Calculated properties

GGA-PBEsol run on intermetallic Ru2Ni3 in Immm (remark: doubtful) finished: N(E) within ~0.2 eV of EF = 1.321 states/eV per atom
HSE06 run on intermetallic Ti2Al3Pt3 in R-3m finished: cell volume per atom = 15.1 Å^3/atom
HSE06 run on MgCd2ZnSe4 (magnesium cadmium zinc selenide) in P-42m finished: conduction-band effective mass = 0.14 mₑ
MS-PBEl run on Hg3Be2Se3Te2 in R3m, external pressure of 4 GPa finished: cell volume per atom = 21.6 Å^3/atom
r²SCAN run on HfNbMn2 in P4/mmm finished: calculated band-gap energy = 0.00 eV
CHGNet 0.3.0 (machine-learned potential) run on CrWN2 (chromium tungsten nitride) in Cm, -2.25% isotropic strain within the (001) plane finished: strain energy = 5.685 meV/atom, average of the two in-plane principal stresses (tension taken as positive) = -4.268 GPa
SevenNet-l3i5 (machine-learned potential) run on Fe5NiSi2 (iron nickel silicide) in P-4m2 finished: formation energy per atom = -0.40 eV per atom
GGA-PBEsol run on In6GaAlN8 (indium gallium aluminum nitride) in P3m1, +2.4% isotropic strain within the (0001) plane finished: calculated lowest direct bandgap = 0.247 eV
optB86b-vdW run on intermetallic Au2NiSn in P4/mmm finished: N(E) within ~0.2 eV of EF = 0.670 states/eV per atom, average electron speed at the Fermi level = 4.971 10⁵ m/s
GGA-PBEsol run on MgRhCo2C (magnesium rhodium cobalt carbide) in P4/mmm, +1.5% isotropic strain within the (001) plane finished: perpendicular strain ε⊥ along the (001) normal = -0.697 %
WC run on PbZnSeTe in P3m1, at the lattice parameters of PbCdSeTe finished: calculated band-gap energy = 0.74 eV
SevenNet-0 (machine-learned potential) run on intermetallic Co3Ag4Cu5 in P3m1 finished: c44 = 25.35 GPa, Poisson's ratio νH in the Hill approximation = 0.364, longitudinal wave velocity of the polycrystalline aggregate = 4.140 km/s, isotropic aggregate VS = 1.917 km/s, Debye temperature (elastic) = 267.3 K
GGA-PBEsol run on intermetallic LaIr2Ga2 in P4/nmm finished: formation energy per atom = -0.71 eV per atom
PET-OMat-S+D3(BJ) (machine-learned potential) run on wurtzite CdO finished: cell volume per atom = 16.7 Å^3/atom; vs experimental value: CdO (Fm-3m): volume 12.95 Å³/atom (diffraction)
HSE06+D3(BJ) run on C7H3ClN2O2 in P-1, external pressure of 4.5 GPa finished: calculated lowest direct bandgap = 3.429 eV
SevenNet-0 (machine-learned potential) run on intermetallic SrAu3Sn in P4/nmm finished: c44 = 14.08 GPa, Poisson's ratio νH in the Hill approximation = 0.410, longitudinal wave velocity of the polycrystalline aggregate = 2.693 km/s, isotropic aggregate VS = 1.053 km/s, Debye temperature (elastic) = 121.7 K
TM run on intermetallic CrCo7 in P-6m2 (remark: doubtful: it includes the strain energy of another functional's geometry) finished: formation energy per atom = 0.05 eV per atom
LDA run on La4SnPTe2 in P2/m finished: N(E) within ~0.2 eV of EF = 0.385 states/eV per atom
r²SCAN run on Ag6BiSbTe4Se4 in P1 finished: mass density = 6.127 g/cc, average nearest-neighbor distance = 2.647 Å, unit-cell edge length a = 7.584 Å, lattice constant b = 7.662 Å, unit cell dimension c = 8.885 Å, average distance from the Te site to its 4 nearest neighbors = 2.789 Å
PBEsol+DMFT run on TiTaSTe3 in P3m1 finished: maximum PM-phase persistent d-shell moment = 0.133 μB, largest instantaneous d-electron local moment = 1.561 μB, mass enhancement m*/m = 1.055
LDA run on MnAsS4 in C2/m, uud state finished: largest local magnetic moment (spin contribution) = 2.163 μB, energy relative to the solution from a ferromagnetic initial guess = 46.27 meV per Mn atom
mTASK run on ScGa2BN4 in R3m finished: conduction-band effective mass = 0.23 mₑ
GGA-PBEsol run on Y3AlN (yttrium aluminum nitride) in Pm-3m finished: mass density = 4.857 g/cc, average nearest-neighbor distance = 2.556 Å, unit-cell edge length a = 4.721 Å, average distance from the Al site to its 12 nearest neighbors = 3.338 Å
rev-vdW-DF2 run on MoMnTe4 (molybdenum manganese telluride) in P-3m1 finished: formation energy per atom = -0.12 eV per atom
HISS run on TiIn3C3 (titanium indium carbide) in P6_3/mmc, at the lattice parameters of ScIn3C3 finished: largest local magnetic moment (spin contribution) = 0.832 μB
TASK run on InAl3AsPSb2 in I2_12_12_1, at the lattice parameters of InGa3AsPSb2 finished: calculated band-gap energy = 2.00 eV
DD-r2SCANH run on Al4SnSiS2 in I-4 finished: calculated band-gap energy = 1.40 eV
r2SCAN+rVV10 run on C6H4ClN3 in P-1 finished: cell volume per atom = 10.2 Å^3/atom; vs experimental value: volume 10.63 Å³/atom (100 K, diffraction)
TM run on intermetallic W2CoPd4Cu in P4/mmm finished: calculated band-gap energy = 0.00 eV
GGA-PBEsol run on AgVS2 (silver vanadium sulfide) in R3m, at the lattice parameters of NaVS2 finished: N(E) within ~0.2 eV of EF = 1.000 states/eV per atom, average electron speed at the Fermi level = 1.107 10⁵ m/s, spin polarization near EF = 95.98 %, largest local magnetic moment (spin contribution) = 1.790 μB
r2SCAN+D3(BJ) run on C4H16Cl6N2Pt in Immm, at 2 GPa (remark: doubtful) finished: hole effective mass (harmonic mean over directions) = 3.935 mₑ
GGA-PBEsol run on Hf6VSb2 (hafnium vanadium antimonide) in P-62m, external pressure of 1.5 GPa finished: cell volume per atom = 20.3 Å^3/atom